When N<sub>3</sub>PW (Amm2, orthorhombic) is calculated with DFT (PBEsol), the longest W–X distance (X = first-shell neighbor) is 2.014 Å. We ran r2SCAN meta-GGA on TiVO3 (R3c) (-1% biaxial strain in the (10-10) plane) and found that its highest spin magnetic moment among all atomic sites is 2.120 Bohr magnetons, its E<sub>strained</sub> − E<sub>unstrained</sub> is 2.270 meV atom⁻¹ and its average in-plane stress (tensile positive) is -3.252 GPa. When LuO<sub>8</sub>ScTa<sub>2</sub> (P2, monoclinic) (under uniaxial strain of +1.5% in the [001] direction) is calculated with DFT (PBEsol), the harmonic average of the effective mass of holes over crystal directions is 2.401 mₑ. We ran RPBE on ordered W<sub>0.125</sub>Mo<sub>0.875</sub>N (Cm, monoclinic) (at 9 GPa) and found that its electronic density of states near the Fermi level (within about 0.4 eV) is 0.399 states/eV per atom. When Ge<sub>2</sub>Pb<sub>3</sub>Te<sub>5</sub> (R-3m, rhombohedral) ((10-10) plane strained biaxially by -2%) is calculated with DFT (PBEsol), the relative change in the (10-10) interplanar spacing is 1.681 %. We ran DFT (PBE) on ordered Ga<sub>0.4</sub>Al<sub>0.6</sub> (C2/m, monoclinic) and found that its electronic density of states near the Fermi level (within about 0.2 eV) is 0.405 states/eV per atom. We ran DFT (PBEsol) on PbSi5Ge6 (P3m1) (remark: doubtful: it includes the strain energy of another functional's geometry) and found that its enthalpy of formation is 0.13 eV atom⁻¹. When K<sub>2</sub>NbO<sub>6</sub>Ta (P4/mmm, tetragonal) is calculated with MACE-MPA-0 (machine-learned potential), the elastic Debye temperature θ<sub>D</sub> is 609.0 K. We ran PBE+rVV10L on ordered SnS<sub>0.5</sub>Se<sub>0.5</sub> (Pmm2, orthorhombic) ((001) plane strained biaxially by -2%) and found that its calculated bandgap energy is 0.00 eV. We ran DFT (PBEsol) on PbSi<sub>5</sub> (P3m1, trigonal) and found that its enthalpy of formation is 0.24 eV atom⁻¹. We ran r2SCAN meta-GGA on NaBiV4O12 (P-1) (at 5 GPa) and found that its calculated E<sub>g</sub>^dir is 1.615 eV. We ran DFT (PBE) on Ca<sub>2</sub>Mn<sub>2</sub>N (P4/mmm, tetragonal) ((001) plane strained biaxially by +1%) and found that its unit-cell parameter a is 5.111 Å, its lattice parameter c is 3.731 Å, its mass per unit volume is 3.476 g cm⁻³, its average nearest-neighbor distance is 2.401 Å, its shortest Mn–X distance (X in the first shell) is 1.866 Å and its longest Mn–X distance (X = first-shell neighbor) is 3.164 Å. We ran DFT (PBEsol) on AgCoPtRu (Pmmm, orthorhombic) (at 1.5 GPa) and found that its unit-cell parameter a is 3.728 Å, its b is 3.824 Å, its lattice parameter c is 3.910 Å, its mass per unit volume is 13.79 g cm⁻³, its average nearest-neighbor distance is 2.670 Å and its shortest Ru–X distance (X in the first shell) is 2.670 Å. We ran MACE-MPA-0 (machine-learned potential) on cubic CrN (remark: not the ground state; without LO-TO splitting) and found that its highest optical phonon frequency at Γ is 223 1/cm. In experiments on CrN (Fm-3m), the highest zone-centre phonon is 403 cm⁻¹ (film, 300 K, far-infrared ellipsometry). We ran r2SCAN meta-GGA on InAlPSb (R3m) (at 3 GPa) and found that its volume is 26.3 A^3/atom. When BiLiPb (F-43m, cubic) is calculated with DFT-LDA, the electronic density of states near the Fermi level (within about 0.2 eV) is 0.260 states/eV per atom, the mean Fermi speed is 5.245 10⁵ m/s, the elastic constant C<sub>11</sub> is 34.77 GPa, the elastic constant C<sub>12</sub> is 33.94 GPa and the elastic constant C<sub>44</sub> is -7.76 GPa. We ran RPBE on AsBrCr (P-6m2, hexagonal) (lattice parameters set to MoAsBr values) and found that its electronic density of states near the Fermi level (within about 0.2 eV) is 0.896 states/eV per atom, its near-E<sub>F</sub> spin polarization is 1.36 % and its highest spin magnetic moment among all atomic sites is 3.038 Bohr magnetons. When B<sub>2</sub>MgO<sub>6</sub>Zr (R-3, rhombohedral) ((0001) plane strained biaxially by -1.5%) is calculated with DFT (PBEsol), the harmonic average of the effective mass of holes over crystal directions is 2.286 mₑ, the E<sub>strained</sub> − E<sub>unstrained</sub> is 4.989 meV atom⁻¹ and the average in-plane stress (tensile positive) is -5.157 GPa. When Zr2S3Se (P3m1) is calculated with rev-vdW-DF2, the enthalpy of formation is -1.62 eV atom⁻¹. When Al<sub>3</sub>O<sub>7</sub>Ta (Cmmm, orthorhombic) is calculated with HSE06@PBE, the calculated bandgap energy is 2.98 eV. When BaO<sub>6</sub>SrTa<sub>2</sub> (Amm2, orthorhombic) (at 4 GPa) is calculated with DFT (PBE), the longest O–X distance (X = first-shell neighbor) is 2.103 Å and the relative volume variation is -2.620 %. We ran HSE06@PBE on AlGaN2 (P4/mmm) (+1% uniaxial strain along [110], other dimensions held) and found that its calculated bandgap energy is 2.27 eV. We ran DFT-LDA on AsBrSn<sub>2</sub> (Pmn2<sub>1</sub>, orthorhombic) and found that its calculated bandgap energy is 0.21 eV. When Ga8Se5S3 (Cm) is calculated with r2SCAN+D3(BJ), the volume is 23.3 A^3/atom.